KScTi2O6 (I-42m) was studied in DFT-PBE, where its cell volume per atom equals 11.3 Å^3/atom. Experiment gives AlN (F-43m) a smallest direct gap of 5.93 eV (film, spectroscopic ellipsometry). Within PBE0+D4, cubic AlN (F-43m, no. 216) ([001] axis strained uniaxially by +1%) is found to have a calculated smallest direct gap of 6.015 eV. Na2MnO3 (C2/m) was studied in DFT-PBE (remark: not the ground state), where its ⟨d⟩ from the Mn site to its 6 NNs equals 1.963 angstrom. Within rev-vdW-DF2, MoSn2S2Se4 (P-3m1, no. 164) is found to have a unit-cell edge length a of 3.651 angstrom, a unit-cell edge length c of 17.97 angstrom, a calculated density of 5.710 g/cm3, an average nearest-neighbor distance of 2.618 angstrom, a shortest Sn–neighbor distance in the first coordination shell of 2.593 angstrom and a distance from tin to the furthest atom in its first coordination sphere of 2.685 angstrom. Within DFT (LDA), Sr2PbTiO6 (I4/m, no. 87) is found to have a calculated smallest direct gap of 1.716 eV. Within DFT-PBEsol, AuBiS2 (Amm2, no. 38) is found to have a calculated density of 9.177 g/cm3, an average nearest-neighbor distance of 2.656 angstrom, a unit-cell edge length a of 3.732 angstrom, a lattice parameter b of 3.708 angstrom, a unit-cell edge length c of 12.29 angstrom and a ⟨d⟩ from the Au site to its 5 NNs of 2.623 angstrom. Within DFT-PBE, a sheet of PtSe2 (remark: without LO-TO splitting) is found to have a highest optical phonon frequency at Γ of 223 cm⁻¹. rhombohedral B13N2 was studied in WC, where its average DOS within approximately ±0.4 eV of the Fermi level equals 0.181 states/eV per atom.